crystal  symmetry  case  functional  remark  result  observed
AlTi$_3$N  Pm$\bar{3}$m  -  r²SCAN-L  -  atomic volume 13.9 Å³/atom  -
manganese diphosphide (MnP$_2$)  P6/mmm  -  MS0  not the ground state; doubtful: this method may have relaxed the cell to another structure than the given one  net magnetic moment μ 0.23 μ_B/atom  -
CuRu$_3$  Pmm2  -  PBEsol  -  computed band gap 0.00 eV  -
cadmium(II) chloride (CdCl$_2$)  R$\bar{3}$m  -  rev-vdW-DF2  -  atomic volume 24.9 Å³/atom  volume 24.94 Å³/atom (diffraction)
Ti$_2$YLiO$_6$  R3  uniaxial strain ε = -0.5% along [11$\bar{2}$0]  PET-MAD-S 1.6 (machine-learned potential)  -  atomic volume 10.9 Å³/atom  -
Ni$_6$Pd$_2$Co  C2/m  -  PBEsol  -  mass density 10.07 g/cm³; nearest-neighbor distance averaged over all atoms 2.460 Å; cell length a 10.72 Å; unit cell dimension b 3.556 Å; cell length c 5.687 Å; lattice parameter β (conventional cell) 108.4 degrees  -
V$_2$Ta$_3$CN$_4$  P3m1  -  PET-OMat-S (machine-learned potential)  -  G$_{VRH}$ 205.0 GPa; Hill-averaged Young's modulus 506.7 GPa; second-order elastic constant C$_{11}$ 598.4 GPa; second-order elastic constant C$_{12}$ 167.9 GPa; second-order elastic constant C$_{13}$ 152.2 GPa; second-order elastic constant C$_{33}$ 749.6 GPa  -
bismuth triselenide (Bi$_2$Se$_3$)  R$\bar{3}$m  under an applied pressure of 2 GPa  vdW-DF  -  atomic volume 29.6 Å³/atom  Bi2Se3 (R-3m) at ambient pressure: volume 28.38 Å³/atom (diffraction)